First-principles data

Compound  Symmetry  System  Theory  Remark  Result  experimental value
MgV2O6  C2/m  -  PBEsol  -  ΔEf -2.44 eV/atom  formation enthalpy = -2200 kJ/mol (298 K, Kubaschewski's thermochemical tables)
zinc-blende ZnSe  F-43m  -  PBEsol  -  calculated Eg 1.23 eV  band gap = 2.67 eV (300 K, direct)
Ga₃P₂As  Imm2  (100) surface plane, 3.9-Å-thick slab  PBEsol+D3  -  electron affinity χ 3.64 eV  -
hexagonal cesium magnesium trichloride  P6₃/mmc  (11-20) surface plane, 7.5-Å-thick slab  PBE  -  electron affinity χ 2.02 eV  -
MgSiN₂ (magnesium silicon nitride)  -  slab cut parallel to the (110) plane, thickness ≈ 10 Å, indices referred to the ordered cell  PBE  -  electron affinity χ 2.64 eV  -
ordered Ge₀.₅Si₀.₅O₂  Cmmm  -  MS2  doubtful: it includes the strain energy of another functional's geometry  ΔEf -2.32 eV/atom  -
Ge5Si3C2  Cm  -  PET-MAD-S 1.6 (machine-learned potential)  without LO-TO splitting  top zone-centre optical mode 679 cm-1  -
cubic strontium fluoride  -  (110) surface plane, 6.1-Å-thick slab  PBEsol  -  E_vac − E_VBM 6.29 eV  SrF2 (Fm-3m): ionisation energy = 10.96 eV (printed as work function, counted from valence band top)
Mg₃Zn₃GaAl₃O₁₂  Cm  -  PBE  -  density ρ 4.201 g cm⁻³; nearest-neighbor distance averaged over all atoms 1.942 Å; lattice constant a 27.74 Å; lattice parameter b 3.187 Å; cell parameter along the c axis 5.482 Å; angle β between the conventional lattice vectors a and c 93.83 deg  -
Co4Ni2PtCu5  Pmm2  -  LDA  -  net spin moment 0.64 μ_B/atom  -
alpha-GeSe  Pnma  -  GLLB-SC  -  calculated Eg 1.24 eV  band gap = 1.16 eV (orthorhombic)
ordered In₀.₇₅Ga₀.₂₅P  P-43m  -  PBE  -  volume per atom 25.0 Å³ per atom  -
HfSSe  P2₁/m  nanosheet, layer number N = 1  LDA  doubtful: it includes the strain energy of another functional's geometry  ΔEf -1.46 eV/atom  -
CoPt₂Ni  Pmmm  (110) surface plane, 6.5-Å-thick slab  PBE  -  near-Fermi-level density of states (DOS, window half-width ≈ 0.2 eV) 1.339 states/eV per atom; spin polarization ratio near the Fermi energy -70.87 %; maximum spin magnetic moment on a single atom 2.135 μ_B  -
HfSn₂S₄Se₂  -  neutral vacancy on the Se sublattice (next to 3 Sn) in a sheet, periodic cell with 27 atoms  PBE  -  calculated largest gap near EF 0.507 eV; calculated electronic gap between occupied and empty levels 0.507 eV  -
Ti₅VN₆  C2/m  -  r²SCAN  -  shortest interatomic contact 2.066 Å  -
ScHO2  Cmc21  N substituting for O (3-fold site), 12.5% N  rev-vdW-DF2  -  net μ_spin per cell 1 μ_B; maximum spin magnetic moment on a single atom 0.537 μ_B  -
GeSi5N8  Pm  C substituting for N (site 6 of 8), 1 in 16  r²SCAN  -  net μ_spin per cell 1 μ_B; maximum spin magnetic moment on a single atom 0.385 μ_B  -
face-centered cubic copper  -  (111) surface plane, 8.4-Å-thick slab  PBE  -  surface formation energy 1.29 J/m^2  Cu (Fm-3m): mean surface energy = 1.72 J/m² (at melting point)
La₂FeAlO₆  R-3  -  PBE  not the ground state  wavenumber of the lowest-lying optical phonon at the Brillouin zone centre (negative if imaginary) 16.34 cm-1  -
B20 cobalt monogermanide  P2₁3  (001) surface plane, 11.6-Å-thick slab  PET-OMAD-S (machine-learned potential)  -  surface formation energy 1.49 J/m^2  -
BiSb3SeS2Te3  Cm  -  MACE-MPA-0+D3(BJ) (machine-learned potential)  -  energy of mixing ΔE_mix (reference states: BiSb₃Se₃Te₃ and BiSb₃S₃Te₃, both in space group R3m) -0.123 meV per atom  -
rock salt sodium fluoride  -  -  HSE06@PBE  -  calculated Eg 8.74 eV  band gap = 11.5 eV
ordered Mg₀.₅Zn₀.₅O  R3m  neutral vacancy on the O sublattice (next to 3 Mg and 1 Zn), periodic cell with 28 atoms  r²SCAN  -  calculated largest gap near EF 2.218 eV; calculated electronic gap between occupied and empty levels 2.218 eV  Mg0.5Zn0.5O (alloy, P63mc): band gap = 4.5 eV (film)